Li2MnP4O12 (Pnma): theory against experiment

### Volume
| source | value | notes |
|---|---|---|
| r2SCAN+U | 11.67 Å³/atom | calculated |
| lab | 11.62 Å³/atom | 296 K, diffraction |